Calculated properties

According to r²SCAN, VNiIrPt [Pmmm, #47] (remark: doubtful) has a formation energy of -0.4 eV/atom. According to CHGNet 0.3.0 (machine-learned potential), D022 VNi3 (+1.6% strain applied along the [001] axis) (remark: without LO-TO splitting) has a highest zone-center phonon of 191 cm-1. According to GGA-PBEsol, TaRu [P4/nmm] has a resistivity from phonons at 300 K (in the basal plane) of 31.96 μΩ cm, a resistivity from phonons at 300 K (along c) of 68.68 μΩ cm, an electron-phonon coupling constant λ of 0.893 and an electrons' mean free path at 300 K of 3.471 nm. According to rMS-RPBEl, IrPO4 [I41md] has an electron effective mass of 0.52 m_e. At the r²SCAN level, Ca2CdTe2S [Immm, #71] (at the lattice parameters of Ca2MgTe2S) shows a lowest optical phonon at the zone centre (negative if imaginary) of -76.63 cm⁻¹, a mean electronic relative permittivity of 6.745 and a long-wavelength refractive index (mean over directions) of 2.597. According to GGA-PBEsol, SrNi3 [R-3m, #166] has a formation energy of 0.0 eV/atom. According to PBEsol+D3, chalcopyrite CuGaSe2 [I-42d, #122] has a calculated smallest direct gap of 0.339 eV. As measured, CuGaSe2 (I-42d) has a band gap of 1.7 eV (experimental value quoted from Samanta). At the HSE level, SrInFeF6 [P3m1] (on the lattice of BaInFeF6) (remark: without LO-TO splitting) shows a highest zone-center phonon of 517 cm-1. At the GGA-PBEsol level, Al3BSb2As2 [Amm2, #38] shows a longitudinal speed of sound in a polycrystal of 5.171 km/s, a transverse speed of sound in a polycrystal of 2.891 km/s and an elastic Debye temperature of 335.6 K. According to r²SCAN, ordered SrS0.5Se0.5 [P4/mmm, #123] has a lattice constant a of 4.360 Å, a lattice constant c of 6.166 Å, a density of 4.055 g/cm³, a mean distance to the nearest neighbour of 3.083 Å and a shortest distance from Sr to another atom of 3.083 Å. According to r²SCAN, LaPb3 [R-3m, #166] has a highest zone-centre vibration of the computed cell of 115.1 cm⁻¹. According to GGA-PBEsol, SrMgAgAl2 [Imm2, #44] has a longitudinal speed of sound in a polycrystal of 4.743 km/s, a transverse speed of sound in a polycrystal of 2.588 km/s and an elastic Debye temperature of 303.0 K. According to EAM (force field), hcp Au [P63/mmc] (remark: without LO-TO splitting) has a highest zone-center phonon of 117 cm-1. According to MACE-MPA-0 (machine-learned potential), GeO2 [P21/c, #14] has a formation energy of -1.8 eV/atom. Measurements on GeO2 (phase not stated) find a formation enthalpy of -580 kJ/mol (298 K). According to WC, AlAs has a volume of 23 Å³/atom. In experiments on AlAs (F-43m), the volume is 22.67 Å³/atom (diffraction). According to GGA-PBEsol, Pb4CGe3 [P-4m2, #115] (-3% isotropic strain within the (001) plane) has a calculated band gap of 0.0 eV. At the r²SCAN+D3(BJ)-ATM level, LaCuZnGa2 [I-4m2, #119] shows a formation energy of -0.5 eV/atom. According to vdW-DF3-opt1, WAgGa2 [P4/mmm, #123] has a density of states within about 0.2 eV of the Fermi level of 0.414 states/eV per atom. At the GGA-PBEsol level, GeSe2 [I-42d, #122] (remark: without LO-TO splitting) shows a highest zone-center phonon of 289 cm-1. At the HSE level, PbGe2Si2 [R3m, #160] (remark: doubtful: it includes the strain energy of another functional's geometry) shows a formation energy of 0.2 eV/atom. According to HSE, LiNiBr4 [I-4, #82] (remark: not the ground state) has a formation energy of -0.9 eV/atom. According to HSE, Cd4Zn2Se5Te [P3m1, #156] (under 0.5 GPa) has a calculated band gap of 0.8 eV. At the DFT-LDA level, SrMgPCl [P3m1] shows a hole mass (harmonic mean over directions) of 0.553 m_e. At the r²SCAN-L level, A15 Nb3Sn [Pm-3n, #223] shows a formation energy of -0.2 eV/atom. In the lab, NbSn0.3333 (alloy, Pm-3n) shows a formation enthalpy of -21.59 kJ/mol (298 K, Knudsen effusion mass spectrometry at high temperature). At the HSE level, SrBaSSe [R3m, #160] shows a calculated band gap of 3.0 eV. According to HSE06+D3, γ-GaSe [R3m] (+1.6% uniaxial strain along [11-20]) has a lattice constant a of 3.766 Å, a lattice constant c of 24.49 Å, a density of 4.879 g/cm³, a mean distance to the nearest neighbour of 2.454 Å, a shortest distance from Se to its first shell of neighbours of 2.457 Å and a longest distance from Se to its first shell of neighbours of 2.469 Å. When unstrained GaSe (hexagonal) is measured, the density is 5.03 g/cm³ (300 K). When unstrained GaSe (γ, R3m) is measured, a = 3.755, c = 23.92 Å. According to HSE12s, MgPd2Ga [P4/mmm, #123] has a calculated band gap of 0.0 eV. At the MACE-MPA-0 (machine-learned potential) level, β-CuCNS [P63mc, #186] shows a volume of 18 Å³/atom. Experimentally, CuCNS (Pbca) has a volume of 16.53 Å³/atom (diffraction). According to HSEsol, Na2InGaTe4 [I-4] (at 8 GPa) has a volume of 26 Å³/atom. At the DFT-LDA level, LaCuSb [I41md, #109] (remark: doubtful: it includes the strain energy of another functional's geometry) shows a formation energy of -0.8 eV/atom. According to GGA-PBEsol, Ca2Co4Si2GeSb [Amm2, #38] has a longitudinal speed of sound in a polycrystal of 5.760 km/s, a transverse speed of sound in a polycrystal of 3.333 km/s and an elastic Debye temperature of 438.4 K. According to DFT-LDA, K2PbSnBi2 [P3m1, #156] has a bulk modulus of 23 GPa.